DFT results

formula, space group, case, theory, remark, result, experimental value
Rh-Cu-Al compound RhCu3Al4, "P4/mmm, tetragonal", -, SOGGA, -, ΔHf -0.42 eV/atom, -
Nb-Pd compound Nb2Pd, "Fmmm, orthorhombic", under biaxial strain of -0.5% in the (100) plane, OFR2, -, mean density of states in a window of roughly ±0.2 eV centred on EF 0.695 states/eV per atom; mean magnitude of the group velocity on the Fermi surface 5.082 10⁵ m/s; energy relative to the unstrained structure 0.462 meV/atom; ⟨σ∥⟩ (tension positive) -0.779 GPa, -
Al2TeSe4, I4/m, -, PBEsol, -, Debye temperature ΘD from the average sound velocity 241.0 K, -
In3GaTe2Se2, "Cm, monoclinic", -, HSE06+D3(BJ), -, hole effective mass (harmonic mean over directions) 0.234 mₑ; Hill-averaged shear modulus GH 16.89 GPa; E_VRH 42.44 GPa; νH 0.257, -
PdCoO2 delafossite, -, under biaxial strain of -1.6% in the (10-10) plane, optB88-vdW, -, calculated bandgap 0.00 eV, "unstrained PdCoO2 (R-3m): band gap 0 eV (a metal, no gap)"
CaGe4O9, "C2, monoclinic", under biaxial strain of +0.5% in the (010) plane, MACE-MPA-0 (machine-learned potential), -, mean atomic volume 12.7 Å³/atom, -
magnesium mercury zinc oxide (Mg2HgZn2O5), "R3m, rhombohedral", -, HSE06, -, ΔHf -1.67 eV/atom, -
magnesia, "Fm-3m, cubic", under biaxial strain of +3.6% in the (110) plane, r2SCAN, -, energy relative to the unstrained structure 27.76 meV/atom; ⟨σ∥⟩ (tension positive) 13.03 GPa, -
hafnium tin telluride (HfSn2Te6), "P-3m1, trigonal", "(0001) in-plane biaxial strain of +2%, no out-of-plane cell relaxation", rVV10, -, mean density of states in a window of roughly ±0.2 eV centred on EF 0.536 states/eV per atom; energy relative to the unstrained structure 5.985 meV/atom; ⟨σ∥⟩ (tension positive) 1.327 GPa, -
potassium sodium nitride (KNa2N9), "C2/m, monoclinic", -, DD-r²SCANH, -, calculated bandgap 7.90 eV, -
Ga3Al4P6As, "R3m, rhombohedral", -, LDA, -, hole effective mass (harmonic mean over directions) 0.261 mₑ, -
YBiO2I2, "P4mm, tetragonal", under biaxial strain of +3% in the (001) plane, G0W0+BSE, -, index of refraction n at a wavelength of 589 nm accounting for electron-hole attraction 2.571, -
GdCuOSe, "P4/nmm, tetragonal", uniaxially strained by +1.5% along [100], PBEsol+SOC, -, magnetic moment per atom 1.74 μ_B/atom, -
low cristobalite (silicon dioxide), -, under biaxial strain of +2% in the (100) plane, PBEsol, without LO-TO splitting, top zone-centre optical mode 1202 cm-1, "unstrained SiO2 (P41212): highest zone-centre phonon 1196 cm⁻¹ (powder, infrared spectroscopy)"
MgZnSe2, P-4m2, -, SCAN+rVV10, -, ΔHf -1.08 eV/atom, -
hafnium gallium carbide (Hf2GaC), "R-3m, rhombohedral", uniaxially strained by -1.5% along [11-20], HSE06, -, mean density of states in a window of roughly ±0.2 eV centred on EF 0.229 states/eV per atom; mean magnitude of the group velocity on the Fermi surface 6.624 10⁵ m/s; energy relative to the unstrained structure 2.983 meV/atom; applied uniaxial stress (σ > 0 for tension) -3.991 GPa, -